Simulation summary

Crystal, Symmetry, System, Method, Remark, Result, observed
NiCu3Ag2, "P-3m1, #164", -1% [0001] uniaxial strain, EAM (force field), -, volume 13.9 Å^3/atom, -
rock-salt gallium mononitride, -, +2% [001] uniaxial strain, PET-MAD-S 1.6 (machine-learned potential), -, volume 9.5 Å^3/atom, unstrained GaN (P63mc): volume = 11.52 Å³/atom (diffraction)
MgMo2O4, "Fd-3m, #227", pressure: 12 GPa, DFT (r2SCAN), -, unit cell dimension a 8.382 angstrom; density ρ 6.321 g/cm3; average nearest-neighbor distance 1.903 angstrom; shortest Mo nearest-neighbour distance 2.087 angstrom; largest Mo–ligand distance in the first coordination shell 2.087 angstrom; volumetric change -4.878 %, -
boron monoselenide (BSe), "R-3m, #166", under biaxial strain of +0.8% in the (0001) plane, rev-vdW-DF2, -, lowest optical-branch frequency at the BZ center (negative for an imaginary mode) 126.1 cm^-1; isotropic average of the lattice thermal conductivity tensor at room temperature 65.33 W/(m·K); basal-plane (⊥ c) lattice thermal conductivity at room temperature 96.35 W/(m·K); lattice thermal conductivity parallel to c (300 K) 3.308 W/(m·K); direction-averaged lattice contribution to the thermal conductivity at room temperature with every element isotopically pure 133.5 W/(m·K), -
ScInZnSe3, "Cmcm, #63", under biaxial strain of +2% in the (010) plane, PET-OMAD-S (machine-learned potential), -, strain energy per atom 4.712 meV/atom; mean in-plane stress σ_∥ (positive = tensile) 1.580 GPa, -
Ba2Al3Ag, "R-3m, #166", -, DFT (PBEsol), -, electron-phonon resistivity at 300 K 40.8 μΩ-cm, -
Ag3NO3S, "R3c, #161", -, MACE-MPA-0 (machine-learned potential), -, ΔE_f -0.47 eV per atom, -
Ca2ZnCd3Ga2Al2, "C2, #5", -, r2SCAN+D4, -, density of states N(E) averaged over approximately E_F ± 0.2 eV 0.315 states/eV per atom, -
PbCd2ZnSe4, Pm, -, DFT (PBEsol), -, orientationally averaged effective hole mass (harmonic average) 0.836 mₑ; shear modulus (VRH average) 9.59 GPa; E_VRH 26.32 GPa; Poisson's ratio from the Hill-averaged bulk and shear moduli 0.372; longitudinal wave velocity of the polycrystalline aggregate 2.778 km/s, -
MgHgS2, R-3m, -0.5% biaxial strain in the (0001) plane, hybrid DFT (HSE06), -, calculated minimum vertical band gap 2.994 eV, -
ZrTiSn, P4/nmm, -, PET-MAD-S 1.6 (machine-learned potential), -, shear modulus (VRH average) 55.57 GPa; E_VRH 141.4 GPa; C11 140.2 GPa; C12 86.65 GPa; C13 72.20 GPa; C33 196.1 GPa, -
CaNiF6, "R-3, #148", +3% [1-100] uniaxial strain, DFT (LDA), -, strain energy per atom 0.835 meV/atom; uniaxial stress σ (positive in tension) 0.733 GPa, -
CoNiW2P4, "P-3m1, #164", -, DFT (LDA), -, ΔE_f -0.63 eV per atom, -
GaAl2P3, "I-4m2, #119", +2.4% [001] uniaxial strain, SOGGA, -, strain energy per atom 3.121 meV/atom; uniaxial stress σ (positive in tension) 2.158 GPa, -
Ba2PtSe, "R-3m, #166", -, DFT (PBEsol), -, lowest optical-branch frequency at the BZ center (negative for an imaginary mode) 64.56 cm^-1; ε_∞ (isotropic average) 7.940; long-wavelength index of refraction (isotropic average) 2.818, -
HfHgCu4, F-43m, -, WC, -, lowest optical-branch frequency at the BZ center (negative for an imaginary mode) 115.4 cm^-1, -
InSbS3, C2/m, -0.5% biaxial strain in the (100) plane, DD-RSH-CAM, -, calculated minimum vertical band gap 2.055 eV, -
AgSbO2, "C2/c, #15", lattice parameters set to NaSbO2 values, r2SCAN+D4, -, lowest optical-branch frequency at the BZ center (negative for an imaginary mode) 43.76 cm^-1; ε_∞ (isotropic average) 6.074; long-wavelength index of refraction (isotropic average) 2.465, -
Ta8MnMo, "P-1, #2", pressure: 7.5 GPa, hybrid DFT (HSE06), -, calculated band-gap energy 0.00 eV, -
CsNaIn2Si2, P4mm, -, GAM, -, lowest optical-branch frequency at the BZ center (negative for an imaginary mode) 48.92 cm^-1, -
Zr3TiPd2, "Amm2, #38", -, EAM (force field), doubtful: it relaxed to a cell whose proportions differ from the given one's by over 8%, volume 19.9 Å^3/atom, -
TiSi3C4, "Amm2, #38", under biaxial strain of -2% in the (001) plane, DFT (r2SCAN), -, lowest optical-branch frequency at the BZ center (negative for an imaginary mode) 186.1 cm^-1; isotropic average of the lattice thermal conductivity tensor at room temperature 140.1 W/(m·K); direction-averaged lattice contribution to the thermal conductivity at room temperature with every element isotopically pure 156.5 W/(m·K), -
Ir2Si, "Fm-3m, #225", -, DFT (PBEsol), -, density of states N(E) averaged over approximately E_F ± 0.2 eV 0.825 states/eV per atom; Fermi velocity averaged over the Fermi surface 6.573 10⁵ m/s; shear modulus (VRH average) 74.59 GPa; E_VRH 205.4 GPa; C11 474.0 GPa; C12 179.7 GPa, -
vacancy-ordered double perovskite Cs2ZrBr6, Fm-3m, on the lattice of Rb2ZrBr6, DFT (PBEsol), without LO-TO splitting, highest Γ-point phonon frequency 228 cm^-1, -
BaSr2Y4O9, "R3, #146", -, SevenNet-l3i5 (machine-learned potential), -, "C44 35.36 GPa; highest Γ-point phonon frequency of the simulation cell 615.2 cm^-1; energy of mixing ΔE_mix (reference states: Sr3Y4O9 and Ba3Y4O9, both in space group R3) 1.691 meV/atom; Poisson's ratio from the Hill-averaged bulk and shear moduli 0.306; longitudinal wave velocity of the polycrystalline aggregate 5.830 km/s; polycrystalline shear wave velocity 3.085 km/s", -
HgZn3OTe3, "R3m, #160", -, hybrid DFT (HSE06), -, calculated band-gap energy 0.00 eV, -
Hf2Nb2CN3, "Pmm2, #25", -, DFT (r2SCAN), -, ΔE_f -1.38 eV per atom, -
zinc orthosilicate-III, "Pnma, #62", "[001], [010] shear strain component = +3%", DD-RSH-CAM, -, calculated band-gap energy 7.08 eV, "unstrained Zn2SiO4 (willemite, R-3): band gap = 5.4 eV"
Y2CoNiSe6, "R-3, #148", -, hybrid DFT (HSE06), -, ΔE_f -1.03 eV per atom, -
Be2ZnCdSe4, "Pm, #6", -, hybrid DFT (HSE06), -, calculated band-gap energy 2.81 eV, -
chalcopyrite silver aluminum ditelluride, -, -, WC, -, calculated minimum vertical band gap 1.046 eV, band gap = 2.3 eV
Lu3Pd6AgAu2, "C2/m, #12", -, DFT (PBEsol), -, calculated band-gap energy 0.00 eV, -